Simulation summary

pseudo-scheelite caesium perrhenate / r2SCAN+rVV10 / density 5.46 g/cm³ / energy above competing phases -194 meV/atom / cohesive energy 5.37 eV/atom [experimental value: density 4.99 g/cm³ (orthorhombic H0_4)]
uzonite (tetraarsenic pentasulfide) / r2SCAN+rVV10 / volume 25 Å³ per atom [experimental value: volume 25.17 Å³/atom (diffraction)]
Sc2Tc2C3 in C2/m / DFT (r2SCAN) / bulk modulus 182 GPa
tetragonal Ba2CaZn2As2F4 in I4/mmm, gap: G0W0, wavelength: 193, thickness: 500 / r2SCAN with independent particles and G0W0's gap / spread of the onset of absorption between polarisations 0.69 eV / absorption coefficient at 193 nm 143.34 per μm / limiting solar efficiency of a film 500 nm thick 2.4 % / electronic permittivity by independent particles 5.75
AlNb3O6 in P6322, (11-22) surface / DFT (r2SCAN) / surface energy 1.8 J/m²
trigonal tungsten sulfide selenide in P-3m1 / r2SCAN+rVV10 / shear modulus 41 GPa / Young's modulus 99 GPa
monoclinic Hf2Ni4Cu in C2/m / r2SCAN, with independent particles / film's extinction coefficient k at 365 nm 2.82 / film's refractive index n at 365 nm 3.01
TiW3 in R-3m, (10-11) surface / DFT (r2SCAN) / work function 3.8 eV